crystal & symmetry & system & theory & remark & result & experiment \\
\hline
ordered MoS1.5Te0.5 & - & Re(Mo) defect (next to 4 S and 2 Te) in a sheet, substitution level 1/12 & HSE & - & calculated width of the largest electronic gap close to EF 1.440 eV; calculated energy gap between occupied and unoccupied states 0.000 eV & - \\
MgPb2S2Se & I4/mmm & neutral Pb vacancy, 30-atom cell & LAK & - & calculated width of the largest electronic gap close to EF 1.822 eV; calculated energy gap between occupied and unoccupied states 0.000 eV & - \\
Zn2SnGeP4 & I-4 & - & HSE & - & calculated width of the largest electronic gap close to EF 1.913 eV; calculated energy gap between occupied and unoccupied states 1.913 eV & - \\
2H-CuAlO2 & P63/mmc & - & PBEsol+U & - & calculated width of the largest electronic gap close to EF 2.277 eV; calculated energy gap between occupied and unoccupied states 2.277 eV & - \\
Cu2CdSiS2Se2 & C2 & - & RS-DDH & - & calculated width of the largest electronic gap close to EF 1.786 eV; calculated energy gap between occupied and unoccupied states 1.786 eV & - \\
HfSiC2 & P-4m2, No. 115 & - & HSE & - & calculated width of the largest electronic gap close to EF 0.505 eV; calculated energy gap between occupied and unoccupied states 0.505 eV & - \\
CdGeO3 perovskite & - & Bi(Ge) defect, substitution level 1/8 & DD-r2SCANH & - & calculated width of the largest electronic gap close to EF 1.234 eV; calculated energy gap between occupied and unoccupied states 1.075 eV; net μ_spin per cell 1 Bohr magnetons; maximum site-projected spin moment 0.175 Bohr magnetons & - \\
ordered HfS1.5Te0.5 & - & As(Te) defect in a sheet, substitution level 1/6 & HSE & - & calculated width of the largest electronic gap close to EF 0.460 eV; calculated energy gap between occupied and unoccupied states 0.000 eV & - \\
Cd5B3O9F & Cm, No. 8 & neutral V(Cd) defect (next to 2 F and 4 O), supercell of 36 atoms & EV93 & - & calculated width of the largest electronic gap close to EF 2.523 eV; calculated energy gap between occupied and unoccupied states 0.000 eV & - \\
BeAs2 & P2_1/c, No. 14 & neutral As(i) defect, supercell of 48 atoms & evGW0@r2SCAN & - & calculated width of the largest electronic gap close to EF 0.887 eV; calculated energy gap between occupied and unoccupied states 0.887 eV & - \\
RaLi2GeSe4 & I-42m, No. 121 & - & mBJ & - & calculated width of the largest electronic gap close to EF 2.335 eV; calculated energy gap between occupied and unoccupied states 2.335 eV & - \\
ordered Cd0.25Hg0.75Te & P-4m2, No. 115 & Al(Hg) defect (site 2 of 2), substitution level 1/12 & HSE & - & calculated width of the largest electronic gap close to EF 0.339 eV; calculated energy gap between occupied and unoccupied states 0.000 eV & - \\
Ta2O5 & Pmmn, No. 59 & - & DFT-LDA & - & calculated width of the largest electronic gap close to EF 2.283 eV; calculated energy gap between occupied and unoccupied states 2.283 eV & Ta2O5 (phase not stated): band gap 4.1 eV (approximate value) \\
RuMn2C6N6 & P-31m, No. 162 & neutral V(Mn) defect, supercell of 30 atoms & r2SCAN+rVV10 & - & calculated width of the largest electronic gap close to EF 1.058 eV; calculated energy gap between occupied and unoccupied states 1.013 eV & - \\
Zn5CdO6 & P31m, No. 157 & neutral V(O) defect (site 3 of 3), supercell of 36 atoms & B1WC & - & calculated width of the largest electronic gap close to EF 2.294 eV; calculated energy gap between occupied and unoccupied states 2.294 eV & - \\
ZrCdTlF7 & Cmcm, No. 63 & - & RS-DDH & - & calculated width of the largest electronic gap close to EF 8.237 eV; calculated energy gap between occupied and unoccupied states 8.237 eV & - \\
CdSb2O6 & P-31m, No. 162 & As(Sb) defect, substitution level 1/6 & revTPSS & - & calculated width of the largest electronic gap close to EF 1.740 eV; calculated energy gap between occupied and unoccupied states 1.740 eV & CdSb2O6 (P-31m): optical gap 3.48 eV (at an unstated temperature, from a diffuse-reflectance Tauc plot, on a powder) \\
US2O9 & P-1 & neutral O vacancy (site 4 of 9), 24-atom cell & DD-RSH-CAM & - & calculated width of the largest electronic gap close to EF 7.489 eV; calculated energy gap between occupied and unoccupied states 7.489 eV & - \\
K3CrH6 & Fm-3m & neutral Cr interstitial, 40-atom cell & r²SCAN & - & calculated width of the largest electronic gap close to EF 0.751 eV; calculated energy gap between occupied and unoccupied states 0.081 eV & - \\
Bi3SbSeTe5 & R3m & S substituting for Se, 1 in 4 & HSE06+D3(BJ) & - & calculated width of the largest electronic gap close to EF 0.552 eV; calculated energy gap between occupied and unoccupied states 0.552 eV & - \\
TaBiO4 & P-1, No. 2 & - & DFT-LDA & - & calculated width of the largest electronic gap close to EF 2.909 eV; calculated energy gap between occupied and unoccupied states 2.909 eV & band gap 2.77 eV (powder, UV-visible diffuse reflectance) \\
stannite ZnCu2SiTe4 & I-42m, No. 121 & - & r2SCAN0 & - & calculated width of the largest electronic gap close to EF 1.947 eV; calculated energy gap between occupied and unoccupied states 1.947 eV & band gap 1.47 eV (stannite, 300 K, direct) \\
BaSr4O5 & C2/m & - & mTASK & - & calculated width of the largest electronic gap close to EF 4.943 eV; calculated energy gap between occupied and unoccupied states 4.943 eV & - \\
ordered MgSn0.5Si0.5N2 & P222_1, No. 17 & neutral V(Si) defect, supercell of 32 atoms & r²SCAN & doubtful: two programs disagree under PBEsol & calculated width of the largest electronic gap close to EF 0.321 eV & - \\
Bi3InO6 & R-3 & Zn substituting for In (site 2 of 2), 1 in 4 & HISS & - & calculated width of the largest electronic gap close to EF 3.417 eV; calculated energy gap between occupied and unoccupied states 0.000 eV; net μ_spin per cell 1 Bohr magnetons; maximum site-projected spin moment 0.094 Bohr magnetons & - \\
ordered Mg0.5Hg0.25Zn0.25Te & Pm, No. 6 & - & HSE & - & calculated width of the largest electronic gap close to EF 1.488 eV; calculated energy gap between occupied and unoccupied states 1.488 eV & - \\
Sn3TiS2Se6 & P3m1, No. 156 & Al(Ti) defect, substitution level 1/4 & HSE06+D3(BJ) & - & calculated width of the largest electronic gap close to EF 0.650 eV; calculated energy gap between occupied and unoccupied states 0.000 eV & - \\
ordered Cd0.125Zn0.875O & Pmm2, No. 25 & neutral V(O) defect (site 2 of 5), supercell of 32 atoms & CAM-B3LYP & - & calculated width of the largest electronic gap close to EF 4.160 eV; calculated energy gap between occupied and unoccupied states 4.160 eV & - \\
Zn3Mg3Se4Te2 & P3m1, No. 156 & As(Te) defect (site 1 of 2), substitution level 1/6 & HSE & doubtful: the cells may be in different spin or electronic states, so their differences needn't come from the stated change & calculated width of the largest electronic gap close to EF 1.756 eV; net μ_spin per cell 0.000 Bohr magnetons; maximum site-projected spin moment 0.000 Bohr magnetons & - \\
NaP2SbS6 & P21 & - & HSE & - & calculated width of the largest electronic gap close to EF 3.122 eV; calculated energy gap between occupied and unoccupied states 3.122 eV & - \\
ThNAt & P4/nmm, No. 129 & neutral V(Th) defect, supercell of 24 atoms & rVV10 & doubtful: the moment doesn't fit the electron count, so bands are partly filled on this k-mesh & calculated width of the largest electronic gap close to EF 2.581 eV; calculated energy gap between occupied and unoccupied states 0.000 eV & - \\
Cd4HgS2Se3 & P1 & Te substituting for S (next to 4 Cd), 1 in 6 & HSE & - & calculated width of the largest electronic gap close to EF 1.223 eV; calculated energy gap between occupied and unoccupied states 1.223 eV & - \\